{"compound": "PtTi2S3Se3", "space_group": "P3m1, No. 156", "method": "r2SCAN+D3(BJ)", "remark": "doubtful: two programs disagree under rVV10", "lattice constant c [Å]": 17.23}
{"compound": "BiAgLiAsO6", "space_group": "R3, No. 146", "method": "r2SCAN meta-GGA", "remark": "doubtful: two programs disagree under PBEsol", "lattice constant c [Å]": 15.88}
{"compound": "calcium gold zinc silicide (CaAuZn2Si)", "space_group": "I4mm, No. 107", "system": "-1.2% [100] uniaxial strain", "method": "r2SCAN meta-GGA", "lattice constant c [Å]": 11.02, "ρ_calc [g/cc]": 7.096, "average nearest-neighbor distance [Å]": 2.599, "shortest Ca–X distance (X in the first shell) [Å]": 3.146, "longest Ca–neighbour distance in the first coordination sphere [Å]": 3.560, "mean lateral strain ε_lat [%]": 0.264}
{"compound": "AlGa4P3As2", "space_group": "R3m, No. 160", "system": "(10-10) in-plane biaxial strain of +3%", "method": "r2SCAN meta-GGA", "lattice constant c [Å]": 49.44, "ρ_calc [g/cc]": 4.102, "average nearest-neighbor distance [Å]": 2.406, "shortest Ga–X distance (X in the first shell) [Å]": 2.392, "longest Ga–neighbour distance in the first coordination sphere [Å]": 2.510, "out-of-plane strain ε⊥ for the (10-10) orientation [%]": -1.570}
{"compound": "WNi4", "space_group": "I4/m", "system": "-2.4% uniaxial strain along [110]", "method": "r2SCAN meta-GGA", "lattice constant c [Å]": 3.563, "ρ_calc [g/cc]": 12.33, "average nearest-neighbor distance [Å]": 2.491, "shortest W–X distance (X in the first shell) [Å]": 2.501, "longest W–neighbour distance in the first coordination sphere [Å]": 2.538, "mean lateral strain ε_lat [%]": 0.883, "measured": "unstrained WNi4 (β, D1a MoNi4-type, I4/m): a = 5.73, c = 3.533 Å"}
{"compound": "ZrTe2 (zirconium ditelluride)", "space_group": "R-3m, No. 166", "system": "-1.2% [11-20] uniaxial strain", "method": "r2SCAN+D3(BJ)", "lattice constant c [Å]": 20.96, "ρ_calc [g/cc]": 6.044, "average nearest-neighbor distance [Å]": 2.898, "shortest Te–X distance (X in the first shell) [Å]": 2.898, "longest Te–neighbour distance in the first coordination sphere [Å]": 2.906, "mean lateral strain ε_lat [%]": 0.227, "measured": "unstrained ZrTe2 (P-3m1): density = 6.38 g/cm³"}
{"compound": "LiSnSb", "space_group": "P3m1", "method": "r2SCAN+rVV10", "remark": "doubtful: two programs disagree under rev-vdW-DF2", "lattice constant c [Å]": 5.262}
{"compound": "LaBaNO", "space_group": "R3m, No. 160", "system": "(10-10) in-plane biaxial strain of +1.5%", "method": "HSE06 hybrid DFT", "lattice constant c [Å]": 19.32, "ρ_calc [g/cc]": 6.319, "average nearest-neighbor distance [Å]": 2.555, "shortest O–X distance (X in the first shell) [Å]": 2.596, "longest O–neighbour distance in the first coordination sphere [Å]": 2.827, "out-of-plane strain ε⊥ for the (10-10) orientation [%]": -1.266}
{"compound": "tetragonal strontium molybdate", "system": "(100) in-plane biaxial strain of +3%", "method": "r2SCAN meta-GGA", "lattice constant c [Å]": 12.34, "ρ_calc [g/cc]": 4.540, "average nearest-neighbor distance [Å]": 1.915, "shortest Mo–X distance (X in the first shell) [Å]": 1.773, "longest Mo–neighbour distance in the first coordination sphere [Å]": 1.779, "out-of-plane strain ε⊥ for the (100) orientation [%]": -2.716, "measured": "unstrained SrMoO4 (H0_4 type, I41/a): a = 5.38, c = 11.98 Å; unstrained SrMoO4 (tetragonal, I41/a): density = 4.701 g/cm³ (298 K)"}
{"compound": "CaPd2Zn2 intermetallic", "space_group": "Fmmm, No. 69", "method": "DFT (PBEsol)", "lattice constant c [Å]": 11.35, "ρ_calc [g/cc]": 6.983, "average nearest-neighbor distance [Å]": 2.643, "mean Ca–neighbor distance (16 nearest neighbors) [Å]": 3.298}
{"compound": "Hf2S", "space_group": "P63/mmc", "system": "+1.2% uniaxial strain along [11-20]", "method": "r2SCAN meta-GGA", "lattice constant c [Å]": 11.71, "ρ_calc [g/cc]": 11.05, "average nearest-neighbor distance [Å]": 2.624, "shortest Hf–X distance (X in the first shell) [Å]": 2.624, "longest Hf–neighbour distance in the first coordination sphere [Å]": 2.632, "mean lateral strain ε_lat [%]": -0.328, "measured": "unstrained Hf2S (P63/mmc): a = 3.37, c = 11.79 Å (X-ray diffraction), density = 11 g/cm³ (x-ray)"}
{"compound": "cesium gallium fluoride (CsGaF4)", "space_group": "P4/mmm, No. 123", "method": "HSE06 hybrid DFT", "remark": "doubtful: two programs disagree under PBEsol", "lattice constant c [Å]": 6.565, "average nearest-neighbor distance [Å]": 2.086}
{"compound": "SO2Cl2", "space_group": "Fdd2", "system": "at 2 GPa", "method": "r2SCAN+D3(BJ)", "remark": "doubtful", "lattice constant c [Å]": 5.594}
{"compound": "alpha-gallium(III) nitride", "system": "(10-10) in-plane biaxial strain of -1%", "method": "r2SCAN meta-GGA", "lattice constant c [Å]": 5.142, "ρ_calc [g/cc]": 6.163, "average nearest-neighbor distance [Å]": 1.940, "shortest Ga–X distance (X in the first shell) [Å]": 1.940, "longest Ga–neighbour distance in the first coordination sphere [Å]": 1.945, "out-of-plane strain ε⊥ for the (10-10) orientation [%]": 0.660, "measured": "unstrained GaN (wurtzite, P63mc): a = 3.189, c = 5.185 Å (298 K), density = 6.15 g/cm³"}
{"compound": "In2P2S2Te5Se", "space_group": "P1", "system": "-0.5% uniaxial strain along [010]", "method": "r2SCAN meta-GGA", "remark": "doubtful: two programs disagree under PBEsol", "lattice constant c [Å]": 8.793}
{"compound": "tetragonal barium plumbate", "system": "(100) in-plane biaxial strain of +1%", "method": "r2SCAN meta-GGA", "lattice constant c [Å]": 8.794, "ρ_calc [g/cc]": 8.179, "average nearest-neighbor distance [Å]": 2.292, "shortest Ba–X distance (X in the first shell) [Å]": 2.785, "longest Ba–neighbour distance in the first coordination sphere [Å]": 3.038, "out-of-plane strain ε⊥ for the (100) orientation [%]": -0.862, "measured": "unstrained BaPbO3 (perovskite type): density = 8.352 g/cm³ (X-ray cell volume)"}
{"compound": "lithium iridium telluride (LiIrTe2)", "space_group": "P-3m1, No. 164", "method": "r2SCAN meta-GGA", "remark": "doubtful: two programs disagree under PBEsol", "lattice constant c [Å]": 6.014}
{"compound": "Nb2Si3C5", "space_group": "R3m, No. 160", "method": "r2SCAN meta-GGA", "remark": "doubtful: two programs disagree under PBEsol", "lattice constant c [Å]": 40.63}
{"compound": "indium gallium yttrium nitride (InGaY2N4)", "space_group": "R3m, No. 160", "system": "+2.4% [11-20] uniaxial strain", "method": "r2SCAN meta-GGA", "lattice constant c [Å]": 34.72, "ρ_calc [g/cc]": 5.438, "average nearest-neighbor distance [Å]": 2.114, "shortest Ga–X distance (X in the first shell) [Å]": 1.925, "longest Ga–neighbour distance in the first coordination sphere [Å]": 2.161, "mean lateral strain ε_lat [%]": -0.809}
{"compound": "PdAuNiSn2 intermetallic", "space_group": "P3m1, No. 156", "system": "(10-10) in-plane biaxial strain of +0.5%", "method": "r2SCAN meta-GGA", "lattice constant c [Å]": 5.522, "ρ_calc [g/cc]": 10.82, "average nearest-neighbor distance [Å]": 2.654, "shortest Au–X distance (X in the first shell) [Å]": 2.672, "longest Au–neighbour distance in the first coordination sphere [Å]": 3.288, "out-of-plane strain ε⊥ for the (10-10) orientation [%]": -0.679}
{"compound": "cadmium tin selenide (Cd3SnSe4)", "space_group": "I-42m, No. 121", "system": "-1% [100] uniaxial strain", "method": "HSE06 hybrid DFT", "lattice constant c [Å]": 12.60, "ρ_calc [g/cc]": 5.140, "average nearest-neighbor distance [Å]": 2.698, "shortest Sn–X distance (X in the first shell) [Å]": 2.892, "longest Sn–neighbour distance in the first coordination sphere [Å]": 2.892, "mean lateral strain ε_lat [%]": 0.434}
{"compound": "barium beryllium nitride (Ba2BeN2)", "space_group": "I4/mmm, No. 139", "system": "+1.5% [100] uniaxial strain", "method": "r2SCAN meta-GGA", "lattice constant c [Å]": 12.10, "ρ_calc [g/cc]": 5.019, "average nearest-neighbor distance [Å]": 1.999, "shortest N–X distance (X in the first shell) [Å]": 1.544, "longest N–neighbour distance in the first coordination sphere [Å]": 1.544, "mean lateral strain ε_lat [%]": -0.315}
{"compound": "strontium silver lead chloride (SrAg2PbCl6)", "space_group": "R-3, No. 148", "system": "-1.5% [1-100] uniaxial strain", "method": "HSE06 hybrid DFT", "lattice constant c [Å]": 20.43, "ρ_calc [g/cc]": 4.008, "average nearest-neighbor distance [Å]": 2.718, "shortest Cl–X distance (X in the first shell) [Å]": 2.667, "longest Cl–neighbour distance in the first coordination sphere [Å]": 3.044, "mean lateral strain ε_lat [%]": 0.576}
{"compound": "GeSi6C", "space_group": "R3m", "system": "+2.4% uniaxial strain along [1-100]", "method": "r2SCAN meta-GGA", "lattice constant c [Å]": 36.37, "ρ_calc [g/cc]": 2.856, "average nearest-neighbor distance [Å]": 2.197, "shortest C–X distance (X in the first shell) [Å]": 1.898, "longest C–neighbour distance in the first coordination sphere [Å]": 1.898, "mean lateral strain ε_lat [%]": -0.478}
{"compound": "Ga4BAs5", "space_group": "R3m, No. 160", "system": "-1% [11-20] uniaxial strain", "method": "r2SCAN meta-GGA", "lattice constant c [Å]": 47.93, "ρ_calc [g/cc]": 5.295, "average nearest-neighbor distance [Å]": 2.328, "shortest Ga–X distance (X in the first shell) [Å]": 2.403, "longest Ga–neighbour distance in the first coordination sphere [Å]": 2.450, "mean lateral strain ε_lat [%]": 0.220}
{"compound": "Al2InP3", "space_group": "P6322", "system": "-1.2% biaxial strain in the (10-10) plane", "method": "r2SCAN meta-GGA", "lattice constant c [Å]": 5.951, "ρ_calc [g/cc]": 4.114, "average nearest-neighbor distance [Å]": 2.558, "shortest Al–X distance (X in the first shell) [Å]": 2.517, "longest Al–neighbour distance in the first coordination sphere [Å]": 2.659, "out-of-plane strain ε⊥ for the (10-10) orientation [%]": 1.124}
{"compound": "thallium cadmium rhodium chloride (TlCdRhCl6)", "space_group": "P312, No. 149", "system": "(10-10) in-plane biaxial strain of -0.5%", "method": "HSE06 hybrid DFT", "lattice constant c [Å]": 7.072, "ρ_calc [g/cc]": 4.006, "average nearest-neighbor distance [Å]": 2.474, "shortest Tl–X distance (X in the first shell) [Å]": 3.230, "longest Tl–neighbour distance in the first coordination sphere [Å]": 3.247, "out-of-plane strain ε⊥ for the (10-10) orientation [%]": 0.417}
{"compound": "AgAl4", "space_group": "R-3m", "system": "-2% uniaxial strain along [11-20]", "method": "r2SCAN meta-GGA", "lattice constant c [Å]": 34.24, "ρ_calc [g/cc]": 4.455, "average nearest-neighbor distance [Å]": 2.811, "shortest Ag–X distance (X in the first shell) [Å]": 2.812, "longest Ag–neighbour distance in the first coordination sphere [Å]": 2.871, "mean lateral strain ε_lat [%]": 0.679}
{"compound": "NaInCl4 (sodium tetrachloroindate)", "space_group": "I-4, No. 82", "method": "r2SCAN meta-GGA", "remark": "doubtful", "lattice constant c [Å]": 7.308}
{"compound": "Al4AsSb3", "space_group": "P-4m2, No. 115", "system": "-2% [100] uniaxial strain", "method": "r2SCAN meta-GGA", "lattice constant c [Å]": 12.21, "ρ_calc [g/cc]": 4.139, "average nearest-neighbor distance [Å]": 2.594, "shortest Sb–X distance (X in the first shell) [Å]": 2.641, "longest Sb–neighbour distance in the first coordination sphere [Å]": 2.656, "mean lateral strain ε_lat [%]": 0.488}
{"compound": "cadmium indium tin oxide (CdIn2SnO6)", "space_group": "R3, No. 146", "system": "+3% [1-100] uniaxial strain", "method": "r2SCAN meta-GGA", "lattice constant c [Å]": 14.52, "ρ_calc [g/cc]": 7.139, "average nearest-neighbor distance [Å]": 2.102, "shortest Cd–X distance (X in the first shell) [Å]": 2.202, "longest Cd–neighbour distance in the first coordination sphere [Å]": 2.564, "mean lateral strain ε_lat [%]": -1.058}
{"compound": "magnesium mercury sulfide (MgHgS2)", "space_group": "C2/m, No. 12", "method": "DFT (PBEsol)", "remark": "doubtful", "lattice constant c [Å]": 6.600}